First-principles data

Calculations on BiFeO2S (space group P4mm) with hybrid DFT (HSE06) yield a largest spin moment on one atom of 3.883 μB.
With DFT (LDA), we obtain for LiMg7 (space group P-6m2) a formation energy of -0.02 eV per atom.
With DFT (r2SCAN), we obtain for β-pyrochlore CsOs2O6 (-1.5% biaxial strain in the (001) plane) a density of states within about 0.4 eV of the Fermi level of 0.591 states/eV per atom, an energy relative to the unstrained cell of 6.009 meV/atom and a mean in-plane stress, positive in tension of -4.196 GPa.
With DFT (PBEsol), we obtain for brownmillerite Sr2In2O5 (-0.8% uniaxial strain along [100]) an energy relative to the unstrained cell of 0.369 meV/atom and a uniaxial stress, positive in tension of -0.820 GPa.
Calculations on zincite (zinc monoxide) (-1% uniaxial strain along [1-100]) with SevenNet-l3i5 (machine-learned potential) (remark: without LO-TO splitting) yield a highest zone-center phonon frequency of 514 cm⁻¹. In experiments on unstrained ZnO (P63mc), the highest zone-centre phonon is 551.7 cm⁻¹ (single crystal, 10 K, inelastic neutron scattering).
With DFT (LDA), we obtain for rock-salt lead monotelluride (space group Fm-3m, #225) (remark: without LO-TO splitting) a highest zone-center phonon frequency of 25 cm⁻¹. In the lab, it shows a highest zone-centre phonon of 18 cm⁻¹ (rock salt, 5 K, optical spectroscopy).
With DFT (PBEsol), we obtain for a 2D slab of InGaS2 (-1.5% biaxial strain in its plane) (remark: doubtful) an electron affinity of 4.35 eV.
Calculations on zinc-blende magnesium selenide with RPBE yield a calculated band gap of 2.67 eV. In experiments on it, the band gap is 4.05 eV (zinc blende, 300 K).
Calculations on KInS2 (space group I-42d, #122) with HSE06@PBE yield a calculated smallest direct gap of 2.896 eV.
Calculations on Fe5Pt3Ni4 (space group Pm, #6) with EAM (force field) yield a shear modulus (Hill average) of 45.72 GPa, a Young's modulus (Hill average) of 126.5 GPa, a Poisson's ratio (Hill average) of 0.383, a longitudinal speed of sound in a polycrystal of 4.305 km/s, a transverse speed of sound in a polycrystal of 1.873 km/s and an elastic Debye temperature of 277.6 K.
Calculations on HfSi2C3 (space group Cmc2_1, #36) with PBE0@PBE yield a calculated smallest direct gap of 1.442 eV.
Calculations on Fe2SSe (space group C222, #21) with DFT (PBE) yield a density of states within about 0.4 eV of the Fermi level of 1.208 states/eV per atom and a largest spin moment on one atom of 2.634 μB.
Calculations on fcc cobalt metal with DFT (PBE) yield an elastic Debye temperature of 499.5 K. Measurements on it find a Debye temperature of 410 K (cubic).
Calculations on InGa2AlO6 (space group R3) with DFT (PBE) (remark: doubtful) yield a hole mass (harmonic mean over directions) of 1.512 m_e.
With DFT (PBEsol), we obtain for strontium aluminum tantalate (space group R-3, #148) a lowest optical phonon at the zone centre (negative if imaginary) of -39.53 cm⁻¹, a mean electronic relative permittivity of 4.405, a long-wavelength refractive index (mean over directions) of 2.099 and a birefringence (extraordinary less ordinary index) of 0.000.
Calculations on Sc3InAl2N6 (space group P3m1) (at 8 GPa) with DFT (PBEsol) yield a lattice constant a of 3.056 Å, a lattice constant c of 14.98 Å, a density of 5.312 g/cm³, a mean distance to the nearest neighbour of 2.142 Å, a shortest distance from Sc to its first shell of neighbours of 2.165 Å and a longest distance from Sc to its first shell of neighbours of 2.189 Å.
Calculations on YAlN2 (space group P3m1) with SevenNet-0 (machine-learned potential) yield a shear modulus (Hill average) of 30.74 GPa, a Young's modulus (Hill average) of 84.81 GPa, an elastic constant C11 of 162.2 GPa, an elastic constant C12 of 79.58 GPa, an elastic constant C13 of 98.04 GPa and an elastic constant C33 of 188.2 GPa.
With DFT (PBEsol), we obtain for TiGe3Si2N8 (space group Pm, #6) a hole mass (harmonic mean over directions) of 1.171 m_e.
Calculations on PdPBr (space group P2_12_12_1, #19) with TPSS yield a calculated smallest direct gap of 0.381 eV.
Calculations on NaInB2C2 (space group P-3m1, #164) with DFT (PBEsol) yield a density of states within about 0.2 eV of the Fermi level of 0.245 states/eV per atom.
Calculations on zinc-blende boron monoarsenide with DFT (PBEsol) yield a volume of 13.6 Å³ per atom. Measurements on BAs (F-43m) find a volume of 13.63 Å³/atom (diffraction).
With DFT (PBEsol), we obtain for AlAsO4 (space group P3221) (on the lattice of AlPO4) (remark: doubtful) a hole mass (harmonic mean over directions) of 4.042 m_e.
Calculations on Ba2LaNbO6 (space group C2/m, #12) (-3.6% biaxial strain in the (001) plane) with DFT (r2SCAN) (remark: without LO-TO splitting) yield a highest zone-center phonon frequency of 783 cm⁻¹.
With PET-OMat-S (machine-learned potential), we obtain for Ru2CoNiAl4 (space group R-3m, #166) a volume of 12.7 Å³ per atom.
With hybrid DFT (HSE06), we obtain for cadmium metatantalate (space group P4_2/mnm, #136) (on the lattice of MgTa2O6) a calculated smallest direct gap of 4.586 eV.
With DFT (PBE), we obtain for Zn2STe (space group P3m1) a volume of 25.0 Å³ per atom.
With DFT (PBE), we obtain for antifluorite dilithium selenide a lowest optical phonon at the zone centre (negative if imaginary) of 271.6 cm⁻¹, a mean electronic relative permittivity of 4.348, a long-wavelength refractive index (mean over directions) of 2.085 and a birefringence (extraordinary less ordinary index) of 0.000.
Calculations on Li2PbTa2O7 (space group I4/mmm, #139) with DFT (PBEsol) yield a hole mass (harmonic mean over directions) of 1.047 m_e.
With PBE+D3(BJ), we obtain for ScTaCl8 (space group P2, #3) a volume of 26.3 Å³ per atom.
Calculations on Al5NP2As2 (space group R3m, #160) (on the lattice of Ga5NP2As2) with DFT (PBE) yield a mean distance to the nearest neighbour of 2.283 Å and a mean distance from the Al site to its first shell of neighbours of 2.356 Å.
Calculations on In2GaP2As (space group Imm2, #44) (-0.75% biaxial strain in the (001) plane) with PET-MAD-S 1.6+D3(BJ) (machine-learned potential) yield an energy relative to the unstrained cell of 0.792 meV/atom and a mean in-plane stress, positive in tension of -0.704 GPa.
With SevenNet-l3i5 (machine-learned potential), we obtain for La2MoN2O2 (space group P-6m2, #187) (at 10 GPa) a volume of 14.9 Å³ per atom.